We ran DFT-PBEsol on Mo2SeTe3 [P3m1] (+2% uniaxial strain along [11-20]) and found that its calculated smallest direct gap is 0.848 eV.
When Li2AgIn [F-43m] is calculated with SCAN, the density of states within about 0.2 eV of the Fermi level is 0.300 states/eV per atom and the mean Fermi velocity is 11.03 10⁵ m/s.
When tetragonal Ca2VGeO6 [P4/mmm] is calculated with CHGNet 0.3.0 (machine-learned potential), the elastic constant C44 is 78.44 GPa, the Poisson's ratio (Hill average) is 0.326, the longitudinal speed of sound in a polycrystal is 7.718 km/s, the transverse speed of sound in a polycrystal is 3.924 km/s and the elastic Debye temperature is 585.9 K.
When cubic SrHg [Pm-3m] is calculated with DFT (r2SCAN), the volume is 31.3 Å³/atom. When it is measured, the volume is 30.16 Å³/atom (diffraction).
We ran DFT-PBE on rhombohedral Sr2Hf7O16 [R-3] (-1.5% isotropic strain within the (0001) plane) and found that its energy relative to the unstrained cell is 6.527 meV/atom and its mean in-plane stress, positive in tension is -5.346 GPa.
We ran HSE06@PBE on an atomically thin sheet of CaCl2 (calcium dichloride) (uniaxial ΔL/L_0 = +1.5% along the in-plane direction orthogonal to a shortest lattice vector) and found that its electron affinity is 1.57 eV.
When rhombohedral Si4C3 [R-3m] is calculated with DFT-PBEsol, the formation energy is 0.42 eV/atom.
We ran DFT-PBEsol on cubic SrRu2SnO6 [Fm-3m] and found that its net magnetic moment is 0.31 μB/atom.